C10H11ClO2 (P-1): calculated and measured properties

Volume: lab: 10.12 Å³/atom (296 K, diffraction) | calculated: r2SCAN+rVV10 9.15 Å³/atom